Simulation summary

At the GGA-PBEsol level, ThTi2O6 (thorium titanium oxide) in C2/m, monoclinic shows a volume of 13 Å³ per atom. As measured, it has a volume of 12.84 Å³/atom (diffraction).

At the TM level, a Vac_Ga^{0} center (7-fold site) in intermetallic Sr3Ag2Ga7 in C2/m, monoclinic (cell size N_atoms = 36) shows a density of states within about 0.4 eV of the Fermi level of 0.410 states/eV per atom.

At the r²SCAN level, a neutral Si vacancy (next to 3 C and 1 Ge) in Si4C3Ge in Pmn21 (32-atom cell, from the pure elements) shows a formation energy of 0.6 eV.

According to HSE06+D3(BJ), a Pb_La^{0} center in La2PbI2 (lanthanum lead iodide) in P-3m1, trigonal (35-atom supercell, referenced to the pure elements) (remark: doubtful: it includes the strain energy of another functional's geometry) has a formation energy of 2.8 eV.

According to r²SCAN, the (110) surface of AgIn4 in I4/mmm (7.0 Å film) (remark: doubtful) has a density of states within about 0.2 eV of the Fermi level of 0.406 states/eV per atom.

At the r2SCAN+rVV10 level, intermetallic Pt6Pd2Cu in P-6m2, hexagonal shows a density of states within about 0.4 eV of the Fermi level of 1.210 states/eV per atom.

According to DFT-LDA, an Al_Ge center in GeSb4S7 in P-3m1, trigonal (1 out of 4) (remark: doubtful: it includes the strain energy of another functional's geometry) has a substitution energy of -1.0 eV.

According to GGA-PBEsol, a (110)-oriented surface of intermetallic La2ZnIn in P4/mmm, tetragonal (d_slab = 8.0 Å) has a density of states within about 0.2 eV of the Fermi level of 1.006 states/eV per atom.